Compound & Symmetry & System & Functional & Remark & Result & observed \\
\hline
B2 PtAl & Pm-3m & - & PET-OMAD-S (machine-learned potential) & - & E_f -0.93 eV/atom & PtAl (P213): formation enthalpy -199.9 kJ/mol (quoted from the de Boer and Pretorius compilations) \\
hexagonal β-CuCNS & - & under biaxial strain of -1% in the (10-10) plane & r²SCAN+D3(BJ)-ATM & - & direction-averaged optical dielectric constant 4.607; direction-averaged n(0) 2.147 & - \\
Mg2Cd3Se5 & I-4m2 & +1% biaxial strain in the (001) plane & DD-r²SCANH & - & calculated direct band gap 2.796 eV & - \\
Co3NiSi8 & Pm-3m & +4.5% biaxial strain in the (110) plane & GFN1-xTB (tight binding) & - & elastic strain energy 24.33 meV per atom; average in-plane stress (σ_xx + σ_yy)/2 (tensile > 0) 5.987 GPa & - \\
ordered ZrS₀.₅Se₀.₅Te & P3m1 & at 0.5 GPa & HSE06+D3(BJ) & - & mean density of states in a window of roughly ±0.2 eV centred on E_F 0.123 states/eV per atom & - \\
ordered Ga₀.₇₅Al₀.₂₅Sb₀.₇₅As₀.₂₅ & Cm & - & HSE06 & - & average bond length from Ga to its 4 closest atoms 2.612 Å & - \\
AgCuCdSnSeS3 & P1 & -3% biaxial strain in the (010) plane & HSE06 & - & calculated direct band gap 1.131 eV; elastic strain energy 10.17 meV per atom; average in-plane stress (σ_xx + σ_yy)/2 (tensile > 0) -2.263 GPa & - \\
SrAg2Se2 & P-3m1 & - & SevenNet-0 (machine-learned potential) & - & elastic modulus C44 12.38 GPa; VRH Poisson's ratio 0.357; longitudinal sound speed in the polycrystalline material 3.286 km s⁻¹; S-wave velocity of the polycrystalline material 1.549 km s⁻¹; Debye temperature (elastic) 176.8 K & - \\
Au1 Ni1 Sn1 & I4/mmm & -1.5% [100] uniaxial strain & SCAN+rVV10 & - & mean density of states in a window of roughly ±0.2 eV centred on E_F 0.653 states/eV per atom & - \\
WCo & P4/mmm & - & SG4 & - & mean density of states in a window of roughly ±0.2 eV centred on E_F 0.623 states/eV per atom; average band velocity magnitude at E_F 5.084 10⁵ m/s; Drude plasma energy ħω_p averaged over directions 6.388 eV; ω_p (basal plane) 6.782 eV; c-axis Drude plasma frequency 5.516 eV; ρ_0λ averaged over transport directions 7.734 10⁻¹⁶ Ω m² & - \\
Ir1 Ta7 & I4/mmm & - & r²SCAN+rVV10 & - & E_f -0.24 eV/atom & - \\
Mo1 Nb2 Pt1 & P4/mmm & lattice parameters set to Nb₂MoCu values & HSE06 & - & calculated bandgap 0.00 eV & - \\
CuAu-ordered Ga₀.₅Al₀.₅N & P-4m2 & under +3.38% shear between [100] and [001] & PET-OMAD-S (machine-learned potential) & - & lowest ω_opt(Γ) (< 0 if imaginary) 242.7 cm⁻¹; direction-averaged lattice contribution to the thermal conductivity at 300 K 124.6 W/(m·K); lattice thermal conductivity κ_⊥ (normal to c) at 300 K 134.9 W/(m·K); lattice thermal conductivity in the c direction at 300 K 103.9 W/(m·K); isotopically pure lattice thermal conductivity κ_pure at 300 K, averaged over x, y and z 132.7 W/(m·K) & - \\
HfSi3C4 & P-4m2 & on the lattice of TiSi3C4 & r²SCAN & doubtful & low-frequency dielectric constant 12.6 & - \\
Ca2 Ni3 Sn1 & R-3m & - & HSE06 & - & mean density of states in a window of roughly ±0.2 eV centred on E_F 0.330 states/eV per atom & - \\
Br6 In1 Rb2 Sc1 & R-3 & - & r²SCAN & - & mass density 3.661 g cm⁻³; mean nearest-neighbour distance 2.878 Å; a 8.275 Å; c 18.59 Å; mean Br NN distance 2.661 Å & - \\
Au1 Nb1 Rh1 & I4mm & - & r²SCAN & - & calculated bandgap 0.00 eV & - \\
Al1 Ru2 Sc3 & P4/mmm & - & HSE06 & - & lowest ω_opt(Γ) (< 0 if imaginary) 117.0 cm⁻¹ & - \\
Cr3N2 & R-3m & - & PBEsol & - & compression modulus 338 GPa & - \\
Cl2 I1 Na1 & P6₃/mmc & - & PBEsol & - & m_h* (harmonic average over directions) 1.238 mₑ; elastic modulus C11 16.26 GPa; elastic modulus C12 7.84 GPa; elastic modulus C13 13.90 GPa; elastic modulus C33 56.52 GPa & - \\
Co1 Pt1 Ru1 W1 & Pmmm & lattice parameters set to WRuCoNi values & MS-B86bl & - & mean density of states in a window of roughly ±0.2 eV centred on E_F 0.524 states/eV per atom; average band velocity magnitude at E_F 4.030 10⁵ m/s; spin polarisation near the Fermi level 13.09 %; largest on-site spin moment 0.844 μ_B & - \\
Ca1 Mn2 P2 & P-3m1 & - & PBEsol & - & lowest ω_opt(Γ) (< 0 if imaginary) 156.0 cm⁻¹ & - \\
ordered Cd₀.₂₅Zn₀.₇₅Se₀.₅Te₀.₅ & R3m & under uniaxial strain of +2.25% in the [11-20] direction, other dimensions fixed & PET-OMat-S (machine-learned potential) & - & elastic strain energy 3.125 meV per atom; uniaxial normal stress (compression negative) 1.556 GPa & - \\
O3 Si1 Zn1 & R3c & - & PBEsol & without LO-TO splitting & highest Γ-point phonon frequency 812 cm⁻¹ & - \\
Al2 Ta1 Zn1 & I-4m2 & - & PBEsol & - & elastic modulus C13 70.00 GPa; elastic modulus C33 245.7 GPa; elastic modulus C44 101.6 GPa; VRH Poisson's ratio 0.233; longitudinal sound speed in the polycrystalline material 5.597 km s⁻¹; S-wave velocity of the polycrystalline material 3.304 km s⁻¹ & - \\
Fe2 Mo1 Rh1 & I4/mmm & - & PBEsol & - & magnetic moment 0.25 μB/atom & - \\
Pd4 Se1 & P-42₁c & under biaxial strain of -2% in the (001) plane & PBEsol & - & calculated bandgap 0.00 eV & unstrained Pd4 Se1 (P-421c): band gap 0 eV (a metal, no gap) \\
Ta2Se & P4/nmm & +3% biaxial strain in the (001) plane & HSE06+D3(BJ) & - & cell volume per atom 18.0 Å³/atom & unstrained Ta2Se (P4/nmm): volume 18.67 Å³/atom (diffraction) \\
Cs4TlI4Cl & I4 & -0.8% uniaxial strain along [100] & PET-OMAD-S (machine-learned potential) & without LO-TO splitting & highest Γ-point phonon frequency 111 cm⁻¹ & - \\
Cl6 In1 Na1 Rb2 & Fm-3m & - & r²SCAN & - & strong-absorption edge at α = 10 × 10⁴ cm⁻¹ 5.078 eV; optical reflectivity at a wavelength of 589 nm 7.059 %; index of refraction n for 589 nm light 1.724; Im(ñ) at 589 nm 0.000; index of refraction n for 193 nm light 2.124; Im(ñ) at 193 nm 0.024 & - \\
Hg2 Si1 Te4 & I-42m & - & r²SCAN & doubtful & m_h* (harmonic average over directions) 0.214 mₑ & - \\
PdAuAgIn & I-4m2 & -2.4% biaxial strain in the (100) plane & TM & - & calculated bandgap 0.00 eV & - \\